Simulation summary

According to r2SCAN, MoN<sub>4</sub>Nb<sub>2</sub>Zr [No. 156] (on the lattice of ZrW2MoN4) has a mean distance to the nearest neighbour of 2.193 Å and a mean distance from the Nb site to its 6 nearest neighbours of 2.203 Å.

According to PBEsol, Pt2Co3Si10 [R-3m] has a density of 6.803 g/cm³, a mean distance to the nearest neighbour of 2.313 Å, a lattice constant a of 3.848 Å, a lattice constant c of 48.42 Å and a mean distance from the Pt site to its 8 nearest neighbours of 2.473 Å.

At the PBE+SOC level, Al2PAs [R3m] shows a hole mass (harmonic mean over directions) of 0.291 m_e.

According to PBE, Al<sub>6</sub>GaP<sub>7</sub> [No. 160] has an electron effective mass of 0.35 electron masses.

At the PBEsol level, rhombohedral double perovskite Ba<sub>2</sub>BiO<sub>6</sub>Ta (+2% biaxial strain in the (0001) plane) shows an electron effective mass of 0.50 electron masses.

At the PBE+D3(BJ) level, ordered Hg<sub>0.5</sub>Zn<sub>0.5</sub>Se [No. 156] shows a volume of 26 Å³ per atom.

According to PBE+U, LiMnO<sub>4</sub>V [No. 63] has a largest spin moment on one atom of 4.590 μB.

At the r2SCAN level, Br<sub>2</sub>H<sub>8</sub>N<sub>4</sub>Zn [No. 12] (+1% biaxial strain in the (001) plane) shows a volume of 10 Å³ per atom.

As measured, BaSrTi2O6 (alloy, Pm-3m) has a smallest direct gap of 3.96 eV (film, optical transmittance). According to GLLB-SC, BST 50/50 [No. 107] (+1.5% uniaxial strain along [100]) has a computed smallest direct gap of 3.857 eV.

At the PBE level, AgMo [No. 65] shows a density of states within about 0.2 eV of the Fermi level of 0.696 states/eV per atom and a mean Fermi velocity of 5.575 10⁵ m/s.

According to revPBE+D3(BJ), Cu<sub>2</sub>HgPbTe<sub>4</sub> [No. 121] has a computed band gap of 0.0 eV.

At the PBE+U level, Ba<sub>2</sub>CoF<sub>9</sub>Ga [No. 4] shows a volume of 15 Å³ per atom.

At the MEAM (force field) level, Co5Cu [P-3m1] shows a lowest optical phonon at the zone centre (negative if imaginary) of 69.97 cm⁻¹.

At the PBE+D3(BJ) level, arsenic(III) selenide [No. 12] (-1% uniaxial strain along [001]) shows an energy relative to the unstrained cell of 0.374 meV/atom and a uniaxial stress, positive in tension of -0.488 GPa.

According to PBE, Pb2Ge2Se3Te3 [Cm] has a formation energy of -0.2 eV per atom.

According to PET-OMat-S (machine-learned potential), N<sub>8</sub>SiZr<sub>5</sub> [No. 166] has an elastic constant C44 of 59.36 GPa, a Poisson's ratio (Hill average) of 0.325, a longitudinal speed of sound in a polycrystal of 7.332 km/s, a transverse speed of sound in a polycrystal of 3.732 km/s and an elastic Debye temperature of 531.5 K.

According to WC, HfTaC2 [P4/mmm] has a density of states within about 0.2 eV of the Fermi level of 0.269 states/eV per atom.

At the PBE+D3(BJ) level, ordered In<sub>0.5</sub>Al<sub>0.5</sub>Se [No. 8] (+1% uniaxial strain along [100]) (remark: doubtful) shows an electron effective mass of 0.29 electron masses.

According to HSE06@PBE, BeS<sub>2</sub>SeZn<sub>2</sub> [No. 44] has a computed smallest direct gap of 3.792 eV.

At the PET-OMat-S (machine-learned potential) level, BaCr<sub>2</sub>O<sub>6</sub>Sr [No. 225] (+1% biaxial strain in the (001) plane) shows an energy relative to the unstrained cell of 0.910 meV/atom and a mean in-plane stress, positive in tension of 1.352 GPa.

At the HSE06 level, a two-dimensional crystal of PtS<sub>4</sub>Sn (+0.5% biaxial strain in its plane) shows an ionization energy of 6.8 eV.

According to PBEsol, Ga<sub>2</sub>MnTi [No. 65] (+2.25% biaxial strain in the (001) plane, other dimensions held) (remark: doubtful) has an energy relative to the unstrained cell of 11.19 meV/atom.

At the LDA level, BGaPSb [No. 156] (+0.8% biaxial strain in the (10-10) plane) shows a volume of 19 Å³ per atom.

According to r2SCAN, CuPbZr [No. 194] (+2.4% biaxial strain in the (0001) plane) has a computed band gap of 0.0 eV.